DFT results

With DFT (PBEsol), we obtain for Al3 Co1 Ni2 [P4/mmm] (+2% biaxial strain parallel to (001)) a net magnetic moment of 0.1 μB per atom.

When Fe0.25Ni0.75 (Pm-3m) is measured, the saturation moment per atom is 1.22 μB (single crystal, 300 K, atomically ordered, volume magnetization). With DFT (PBE), we obtain for Fe1 Ni3 [Fm-3m] a net magnetic moment of 1.1 μB per atom.

Calculations on Cr1 O9 W2 [P4/mmm] with r2SCAN meta-GGA yield a net magnetic moment of 0.0 μB per atom.

With r2SCAN meta-GGA, we obtain for NaCaVO4 [Cmcm] a net magnetic moment of 0.0 μB per atom.

With PW91, we obtain for Ni2 Sn1 W1 [Fm-3m] (lattice fixed to that of Ni2MnSn) a net magnetic moment of 0.0 μB per atom.

With r2SCAN+rVV10, we obtain for MnFe4Co5 [P2/m] a net magnetic moment of 2.2 μB per atom.

Calculations on FeF3 [Pm-3m] (+0.8% biaxial strain in the (001) plane) with PBE+U yield a net magnetic moment of 1.2 μB per atom.

With HSE06 hybrid DFT, we obtain for a two-dimensional (2D) nanosheet of Cl1 Fe1 O1 (remark: not the ground state) a net magnetic moment of 1.7 μB per atom.

With DFT (PBE), we obtain for Fe1 Li2 Mn1 O4 [I-4m2] (-1% uniaxial deformation along [110]) a net magnetic moment of 1.0 μB per atom.

Calculations on NaMgNdHg [F-43m] (+2% uniaxial strain along [001]) with DFT (PBE) (remark: not the ground state) yield a net magnetic moment of 1.0 μB per atom.

With r2SCAN meta-GGA, we obtain for Zn2VO4 [Imma] a net magnetic moment of 0.0 μB per atom.

With DFT (PBE), we obtain for FePt2Ni [P4/mmm] (at 3 GPa) a net magnetic moment of 1.2 μB per atom.

With PBE+U, we obtain for Ba3Fe2O5 [Immm] a net magnetic moment of 0.0 μB per atom.

With DFT (PBE), we obtain for C1 Ge6 Mn2 V8 [P-31m] a net magnetic moment of 0.2 μB per atom.

Calculations on Ba2CoMoO6 [Fm-3m] (at 5 GPa) with WC yield a net magnetic moment of 0.3 μB per atom.

When FeCo2Ge (full-Heusler, Fm-3m) at ambient pressure is measured, the saturation moment per atom is 1.385 μB. With r2SCAN meta-GGA, we obtain for full-Heusler FeCo2Ge (pressure: 10 GPa) a net magnetic moment of 1.5 μB per atom.